Simulation summary

Task: estimate the HSEsol result for NbMoS3Se in P3m1 (+0.75% uniaxial strain along [11-20]).
Answer: electronic density of states near the Fermi level (within about 0.2 eV) 0.385 states/eV per atom

Q: What does r2SCAN meta-GGA give for ordered PbS0.5Se0.25Te0.25 in R3m (remark: doubtful)?
A: The directionally averaged hole effective mass (harmonic mean) is 0.126 mₑ.

Task: estimate the r²SCAN+SOC result for In2Al2NP3 in Pmm2.
Answer: atomic volume 20.0 Å3/atom

Task: estimate the DFT (PBEsol) result for InHgKBr6 in P312.
Answer: formation energy from the elements -1.05 eV per atom

Task: estimate the rVV10 result for 1T-TaS2 in P-3m1 ((0001) in-plane biaxial strain of +2.4%) (remark: without LO-TO splitting).
Answer: highest Γ-point phonon frequency 350 cm-1
When unstrained TaS2 (2H, P63/mmc) is measured, the highest zone-centre phonon is 400 cm⁻¹ (Raman spectroscopy).

Task: estimate the HSE06 hybrid DFT result for AlTl2LiF6 in Fm-3m.
Answer: calculated energy gap 5.60 eV

Q: What does r2SCAN meta-GGA give for Cr7Nb in I4/mmm?
A: The electronic density of states near the Fermi level (within about 0.2 eV) is 0.596 states/eV per atom.

Task: estimate the DFT (PBEsol) result for Si4Ge3Sn in P3m1.
Answer: atomic volume 22.6 Å3/atom

Q: What does DFT (PBEsol) give for ZrBa6S8 in Fm-3m?
A: The ε(0) is 14.0.

Q: What does DFT-LDA give for SnI2 in R-3m?
A: The atomic volume is 38.0 Å3/atom.

Task: estimate the vdW-DF3-opt1 result for Zr2GeC in R-3m.
Answer: atomic volume 16.2 Å3/atom

Task: estimate the r2SCAN meta-GGA result for ZrKNO5 in C2/c.
Answer: atomic volume 12.4 Å3/atom

Task: estimate the DFT-LDA result for Re2CoSn3 in Cmmm.
Answer: atomic volume 18.7 Å3/atom

Q: What does HSE06 hybrid DFT give for Ca2CuO3 in Immm (+0.5% uniaxial strain along [001]) (remark: without LO-TO splitting)?
A: The highest Γ-point phonon frequency is 656 cm-1.
When unstrained Ca2CuO3 (Immm) is measured, the highest zone-centre phonon is 670 cm⁻¹ (powder, FTIR transmission).

Task: estimate the LAK result for Pt3Ba2 in P-3m1.
Answer: electronic density of states near the Fermi level (within about 0.4 eV) 0.640 states/eV per atom

Q: What does r2SCAN meta-GGA give for InAu4La in F-43m?
A: The formation energy from the elements is -0.52 eV per atom.